Calculated properties

When 1T-stannic sulfide ((0001)-plane biaxial strain: -0.8%) is calculated with GW (G₀W₀@PBE), the calculated band gap is 2.16 eV. Measurements on unstrained SnS2 (hexagonal, P-3m1) find a band gap of 2.3 eV.
We ran DFT (LDA) on β-trisilicon tetranitride (initialized in the P63 phase) and found that its volume is 10.2 Å³/atom. In the lab, it shows a volume of 10.40 Å³/atom (295 K, diffraction).
We ran SevenNet-0 (machine-learned potential) on FeTiLa2O6 in No. 123 (at p = 5 GPa) and found that its volume is 12.2 Å³/atom.
We ran PET-OMat-S+D3(BJ) (machine-learned potential) on ordered GaTe0.75S0.25 in No. 156 ((0001)-plane biaxial strain: -3%) and found that its volume is 26.6 Å³/atom.